DFT results

According to HSE06 hybrid DFT, Pb5C4Ge in I-4 has a volume of 20 Å³/atom.
According to AM05, CdPb2SeSTe in Cm (remark: doubtful: it includes the strain energy of another functional's geometry) has a formation enthalpy of -0.4 eV per atom.
At the r2SCAN meta-GGA level, ScCaSb in I4/mmm shows a D_calc of 4.131 g/cm3, an average nearest-neighbor distance of 3.128 Å, a lattice constant a of 4.535 Å, a c lattice constant of 16.17 Å and a ⟨dNN⟩ (Sc site, 12-fold coordination) of 3.286 Å.
At the SCAN+rVV10 level, NiScSrAs2 in I-4m2 shows a volume of 21 Å³/atom.
At the HSE12s level, AlNbO4 (aluminum niobate) in I4_1md (+2.25% [001]/[100] shear strain) (remark: without LO-TO splitting) shows a highest phonon wavenumber at q = 0 (without LO–TO splitting) of 904 1/cm.
According to OFR2, SnIrRuTi in I-4m2 has a volume of 15 Å³/atom.
At the HSE06 hybrid DFT level, ZnMgO2 in P4/mmm shows a calculated direct band gap of 4.673 eV. When ZnMgO2 (alloy, P63mc) is measured, the band gap is 4.5 eV (film).
According to vdW-DF3-opt2, tetradymite-type Sb2SeTe2 in R-3m has a lowest q = 0 optical phonon frequency ν_opt (minus sign if imaginary) of 44.93 1/cm.
At the PET-OMat-S (machine-learned potential) level, Ga3InSb4 in Cm shows a θD from elastic constants of 222.5 K.
According to PET-MAD-S 1.6 (machine-learned potential), Cd2Ti in P4/nmm has a compression modulus of 72 GPa.
According to DFT (PBEsol), Sr2Ca2Ru4Si3Ge in I4mm has an aggregate compressional wave velocity VP of 4.512 km s⁻¹, an aggregate shear-wave velocity VS of 2.719 km s⁻¹ and a θD from elastic constants of 324.4 K.
According to DFT (PBEsol), cinnabar-type mercury selenide has a GH of 14.89 GPa, an aggregate Young's modulus Y (VRH) of 38.54 GPa, a c11 of 47.24 GPa, a c12 of 15.71 GPa and a c13 of 25.47 GPa. Experiment gives HgSe (F-43m) a shear modulus of 14.8 GPa (isotropic average of measured elastic constants).